First-principles data

DFT-LDA predicts that Li₂GeSSe₂ in Cmc2₁ has a volume of 21.5 Å³ per atom. rVV10 predicts that stibnite Sb₂S₃ (+2% uniaxial strain parallel to [001]) (remark: without LO-TO splitting) has an ω_max(Γ) of 315 cm⁻¹. DFT-LDA gives Cs₂TaOCl₅ in I4mm a reciprocal of the direction-averaged inverse hole effective mass of 1.308 m_0. r2SCAN meta-GGA gives Zr₂Zn₂GaGe in P6̄m2 a formation enthalpy of -0.52 eV per atom. MS-B86bl gives ordered Zr₀.₂₅Ti₀.₇₅Sb₀.₅P₀.₅ in P3m1 a volume of 18.7 Å³ per atom. r2SCAN meta-GGA gives Co₂AlSi₂ in P3̄m1 (+2% (0001) biaxial strain) a unit-cell parameter a of 3.971 Å, a length of lattice vector c of 4.542 Å, a D_calc of 5.381 g cm⁻³, a ⟨dNN⟩ of 2.271 Å, a d_min(Al–first shell) of 2.404 Å and a maximum first-shell Al–neighbour separation r_max of 2.404 Å. DFT (PBEsol) gives CoNiMn₂ in P4/mmm an electronic density of states near the Fermi level (within about 0.4 eV) of 0.819 states/eV per atom, a spin polarization ratio near the Fermi energy of 32.20 %, a highest zone-center phonon frequency of the computed cell of 307.9 cm⁻¹, a maximum spin magnetic moment on a single atom of 3.171 μ_B and an enthalpy of mixing ΔH_mix from the Pm3̄m end members NiMn and CoMn of 8.022 meV per atom. DFT (PBEsol) predicts that Na₂CdGeSe₄ in I4̄ has a formation enthalpy of -0.67 eV per atom. DFT-LDA gives TaCo in Pm3̄m (remark: not the ground state; doubtful) a volume of 13.5 Å³ per atom. DFT (PBEsol) gives LuNi₂B₂C in I4/mmm (+1.5% uniaxial strain parallel to [001]) an intrinsic resistivity at 300 K of 39.7 μΩ cm. As measured, unstrained LuNi2B2C (I4/mmm) has a resistivity of 47 μΩ cm (single crystal, 300 K). TASK predicts that Ba₄H₄At₃I in I4mm has a reciprocal of the direction-averaged inverse hole effective mass of 0.686 m_0. vdW-DF2 predicts that MgLiVO4 in Cmcm has a calculated E_gap of 3.11 eV. As measured, it has a band gap of 3.43 eV (powder, UV-Vis diffuse reflectance).